Simulation summary

compound  symmetry  case  functional  remark  result  expt.
hexagonal perovskite Ba5Nb4O15  -  lithium dopant on a niobium site (3-fold site), 1 in 4  DFT (PBEsol)  doubtful  calculated widest gap near the Fermi level 1.078 eV  undoped Ba5Nb4O15 (P-3m1): band gap 3.78 eV (powder, diffuse reflectance)
MoVSe2Te2  P3m1  -  WC  -  density of states within about 0.4 eV of the Fermi level 0.308 states/eV per atom; spin polarisation near the Fermi level -24.28 %; largest spin moment on one atom 0.805 μB  -
Ti3CuAg2Al9  R3  -  DFT (r2SCAN)  -  density 4.213 g/cm³; mean distance to the nearest neighbour 2.592 Å; lattice constant a 7.413 Å; lattice constant c 16.54 Å; mean distance from Cu to its 11 nearest neighbours 2.695 Å; mean distance from Ag to its 11 nearest neighbours 2.773 Å  -
Sc2VIr5B2  P4/mbm  Al substituting for B, 1 in 8  DFT (r2SCAN)  doubtful  net spin moment of the cell 3.039 μB  -
Ti6NO (10-10)  P-31c  8.9 Å film  DFT (r2SCAN)  -  surface energy 2.2 J/m²  -
Sc4Pd2CuIn  R-3m  neutral Sc-on-Cu antisite, 32-atom cell  DFT (r2SCAN)  -  density of states within about 0.4 eV of the Fermi level 0.783 states/eV per atom  -
Ag3GeS4 (1 1 0)  Pmn2_1  10.2 Å film  DFT (r2SCAN)  -  mean distance to the nearest neighbour 2.326 Å; distance between the film's outermost nuclei 9.533 Å; shortest distance between two atoms 2.219 Å  -
Zr4RuRh  P4/mmm  (101) surface, 9.4 Å film  optB88-vdW  -  density of states within about 0.2 eV of the Fermi level 0.872 states/eV per atom  -
CrRu2 (1 0 0)  C2/m  13.9 Å film  hybrid DFT (HSE06)  -  calculated band gap 0.0 eV  -
MgRu2Al3  P4/mmm  copper dopant on a magnesium site, 1 in 9  SG4  doubtful  density of states within about 0.4 eV of the Fermi level 0.317 states/eV per atom  -
Sr2TaO4  I4/mmm  -  MACE-MPA-0 (machine-learned potential)  -  volume 15 Å³ per atom  -
BaMgY2O5 (1 0 0)  Immm  3.8 Å film  mBEEF  doubtful: it includes the strain energy of another functional's geometry  surface energy 1.0 J/m²  -
MoAl12  Im-3  W substituting for Mo, 1 in 4  optB86b-vdW  doubtful  density of states within about 0.4 eV of the Fermi level 0.323 states/eV per atom  -
Sc4PdZnGa2 (11-20)  R-3m  9.3 Å film  DFT (PBEsol)  -  surface energy 1.4 J/m²  -
Pt8PdCu2  C2/m  (100) surface, 13.4 Å film  hybrid DFT (HSE06)  -  work function 5.1 eV  -
L12 FePd3  -  zirconium dopant on an iron site, 1 in 8  hybrid DFT (HSE06)  doubtful  net spin moment of the cell 32 μB  -
ordered ZnS0.625Se0.375  Pmm2  neutral antisite selenium on the sulfur sublattice (site 3 of 3), 32-atom cell  hybrid DFT (HSE06)  -  mean outward shift of the defect site's first shell of neighbours 0.083 Å; largest shift of a host atom 0.090 Å  -
NpI3 (0001)  P6_3/m  6.8 Å film  DFT (PBEsol)  not the ground state  largest spin moment on one atom 4.019 μB  -
Pt2Si  P31m  -  WC  -  density of states within about 0.4 eV of the Fermi level 0.218 states/eV per atom  -
Pd20Te7  R-3  -  rMS-RPBEl  -  density of states within about 0.4 eV of the Fermi level 0.436 states/eV per atom  -
Ti5Sn3  P63/mcm  Mn substituting for Sn, 1 in 12  hybrid DFT (HSE06)  -  substitution energy 3.1 eV  -
Sc3NiAu2 (10-10)  P-3m1  4.0 Å film  DFT (r2SCAN)  -  density of states within about 0.2 eV of the Fermi level 0.902 states/eV per atom  -
V2Sn2S3Se5  Cm  sheet, 2 layers  DFT (LDA)  -  net moment 0.0 μB per atom  -
LaSeO3F (0 1 0)  P2_1/m  14.7 Å film  HSE12s  doubtful: the cells may differ in a second way, such as a distortion that only some of them made, so their differences needn't come from the stated change  calculated band gap 5.8 eV  -